Formula & Symmetry & Case & Functional & Result & expt. \\
\hline
Zr2Ti2CoPt & No. 12 & - & PBEsol & DOS within ~0.2 eV of E_F 0.952 states/eV per atom & - \\
CdAs2O6 & No. 162 & - & vdW-DF & calculated smallest valence-to-conduction band gap at the same k-point 1.412 eV & - \\
InGa2P3 & No. 156 & - & PET-OMat-S (machine-learned potential) & mean atomic volume 22.7 Å³/atom & - \\
NaTiAs & No. 129 & - & PBEsol & volumetric mass density 3.914 g/cm3; mean distance to the closest neighbouring atom 2.743 angstrom; unit-cell edge length a 4.138 angstrom; unit-cell parameter c 7.224 angstrom; mean distance between the titanium site and the 4 closest atoms 2.574 angstrom & - \\
HgZnSe2 & No. 156 & - & PBE0 & calculated smallest valence-to-conduction band gap at the same k-point 1.456 eV & - \\
ScNbCl8 & No. 3 & - & HSE06 & calculated smallest valence-to-conduction band gap at the same k-point 2.637 eV & - \\
Ta2Nb4C3 & No. 12 & C2/m configuration, 50% heteroatomic pairs & MACE-MPA-0 (machine-learned potential) & min. optical phonon freq. at Γ (imag. as negative) 113.6 cm⁻¹ & - \\
AgInS2 & No. 39 & - & PBEsol & formation energy from the elements -0.39 eV atom⁻¹ & - \\
Cd2Mn3O8 & C2/m & -3% biaxial strain in the (010) plane & PBEsol+U & maximum local spin moment 2.882 μB & - \\
vacancy-ordered double perovskite Cs2SnCl6 & - & ε_biax = -2% in the (001) plane & PBE0@PBE & calculated smallest valence-to-conduction band gap at the same k-point 4.626 eV & unstrained Cs2SnCl6 (Fm-3m): optical gap 4.89 eV (powder, diffuse reflectance) \\
HfVO4 & No. 65 & - & PBEsol & net magnetization 0.17 Bohr magnetons per atom & - \\
MgZn4S5 & No. 160 & ε_biax = +1.5% in the (0001) plane & PBE & out-of-plane strain normal to (0001) -0.924 % & - \\
rutile SnO2 & - & ε_biax = +2% in the (001) plane & rigid-ion Morse (force field) & strain energy per atom 11.77 meV/atom; average of the two in-plane principal stresses (tension taken as positive) 7.617 GPa & - \\
LiNbO3 & No. 38 & - & GW (G0W0@LDA) & calculated smallest valence-to-conduction band gap at the same k-point 5.095 eV & LiNbO3 (R3c): smallest direct gap 4.0 eV (single crystal, 298 K, direct transition) \\
SrNbAsO6 & P312 & - & PBE & mean atomic volume 14.0 Å³/atom & - \\
Li3PS4 & No. 121 & at p = 5 GPa & HSE06@PBE & calculated electronic band gap 3.65 eV & - \\